La2NiO6Zr [R-3, #148] | HSE06 (remark: not the ground state) | density: 6.681 g/cm³ | mean distance to the nearest neighbour: 2.131 Å | lattice constant a: 5.743 Å | lattice constant c: 13.67 Å | mean distance from the Zr site to its 6 nearest neighbours: 2.072 Å
Fe3PtZr8 [C222, #21] | MACE-MPA-0 (machine-learned potential) | bulk modulus: 117 GPa
AuCoMgTa [P4mm, #99], on the lattice of MgTaPtAu | r2SCAN | density of states within about 0.2 eV of the Fermi level: 0.746 states/eV per atom | mean Fermi velocity: 3.229 10⁵ m/s
HfZrTiRuN4 [P2/m], +3% biaxial strain in the (001) plane | r2SCAN | lattice constant a: 5.359 Å | lattice constant b: 3.306 Å | lattice constant c: 5.376 Å | density: 8.887 g/cm³ | mean distance to the nearest neighbour: 2.209 Å | shortest distance from Ru to its first shell of neighbours: 2.226 Å
As5Bi3Te6 [Pm, #6], -1% biaxial strain in the (001) plane | PBEsol | volume: 28.0 Å³/atom
AuIn2IrMg4 [P-6m2, #187] | vdW-DF-cx | density of states within about 0.2 eV of the Fermi level: 0.368 states/eV per atom
CePtSi [I4_1md, #109], at 1.5 GPa | HSE06 | density of states within about 0.2 eV of the Fermi level: 0.780 states/eV per atom
CsCuF4 [P4/mmm, #123] | r2SCAN | lattice constant a: 3.897 Å | lattice constant c: 6.203 Å | density: 4.803 g/cm³ | mean distance to the nearest neighbour: 2.058 Å
C6H8N2O2 [P2_1/c, #14], at 1.5 GPa | HSE06+D3 | volume: 7.9 Å³/atom [experiment: C6H8N2O2 (P21/c) at ambient pressure: volume = 9.31 Å³/atom (293 K, diffraction)]
Pd6AuPt [P4/mmm] | HISS+SOC | theoretical band gap: 0.00 eV
CuCr2Se4 [Fd-3m] | HSE06 | largest spin moment on one atom: 3.161 μB [experiment: ordered moment = 2.3179 μB (spinel, for Cr, 298 K, B site)]
CdMg3Se4 [I-42m, #121] | PBEsol | density: 3.906 g/cm³ | mean distance to the nearest neighbour: 2.577 Å | lattice constant a: 5.973 Å | lattice constant c: 11.95 Å | mean distance from the Mg site to its 4 nearest neighbours: 2.569 Å
As3CdCsMg3 [Pmm2, #25] | WC (remark: doubtful: it includes the strain energy of another functional's geometry) | formation energy: -0.57 eV/atom
Al3As2InP2 [P3m1, #156] | PBEsol | volume: 22.9 Å³/atom
h-ZrRuP [P-62m], +1% biaxial strain in the (11-20) plane | PET-OMAD-S (machine-learned potential) | volume: 15.1 Å³/atom
elemental silver (Ag), +1.5% biaxial strain in the (111) plane | LDA | density of states within about 0.2 eV of the Fermi level: 0.259 states/eV per atom | mean Fermi velocity: 14.38 10⁵ m/s
cupric hexafluorosilicate (CuSiF6) [P-1, #2], on the lattice of CuGeF6 | r2SCAN | magnetic moment: 0.12 μB/atom
Ca2SnSiP4 [I-4] | PET-OMAD-S (machine-learned potential) | volume: 23.3 Å³/atom
Al3Co3Nb2 [P4mm, #99], +1.5% uniaxial strain along [110] | PBEsol | density of states within about 0.2 eV of the Fermi level: 0.707 states/eV per atom | energy relative to the unstrained cell: 2.297 meV/atom | uniaxial stress, positive in tension: 3.871 GPa
CrZn12 [Im-3, #204], on the lattice of CrAl12 | r2SCAN | density of states within about 0.4 eV of the Fermi level: 0.351 states/eV per atom | spin polarisation near the Fermi level: 3.66 % | largest spin moment on one atom: 3.553 μB
ZrPt3Ge4 [Pm] | MACE-MPA-0 (machine-learned potential) | volume: 17.7 Å³/atom
S2Se4TiZr2 [P3m1, #156], at 0.5 GPa | rVV10 (remark: doubtful: the gap is so narrow that the bands may be crossed or inverted) | theoretical smallest direct gap: 0.114 eV
Mg6MnAs2 [P-62m], -1.5% uniaxial strain along [0001] | HSE06 | density of states within about 0.2 eV of the Fermi level: 0.207 states/eV per atom | spin polarisation near the Fermi level: -77.73 % | largest spin moment on one atom: 4.220 μB
CeFeSi [P4/nmm, #129], +2.25% biaxial strain in the (001) plane, other dimensions held | PBEsol (remark: doubtful: the k-mesh, or the interpolation on it, may be too coarse) | density of states within about 0.2 eV of the Fermi level: 1.788 states/eV per atom
Sr2Pd3ZnGe4 [P-4m2] | optB88-vdW | formation energy: -0.64 eV/atom
xenon (Xe) [Fm-3m, #225], at 2 GPa | PBEsol+D3 | theoretical smallest direct gap: 6.160 eV [experiment: Xe (solid, Fm-3m) at ambient pressure: band gap = 9.3 eV (55 K)]
calcium sulphite (CaSO3) [P2_1/c, #14] | r2SCAN (remark: doubtful) | hole mass (harmonic mean over directions): 3.540 m_e
AuCl4Cs5 [C2/m, #12] | PBEsol | theoretical smallest direct gap: 3.585 eV
Al3As3In2Sb2 [Imm2, #44], +1.5% biaxial strain in the (001) plane | HSE06 | lattice constant a: 4.325 Å | lattice constant b: 4.326 Å | lattice constant c: 29.74 Å | density: 4.649 g/cm³ | mean distance to the nearest neighbour: 2.589 Å | shortest distance from In to its first shell of neighbours: 2.654 Å
Nb4V4Ru4Al3Ga [P-43m] | PBEsol | volume: 14.7 Å³/atom
Y2TaCo2 [Immm] | BEEF-vdW | formation energy: -0.16 eV/atom
Ca2NiCu3Ga4 [P-4m2] | r²SCAN+rVV10 | volume: 16.9 Å³/atom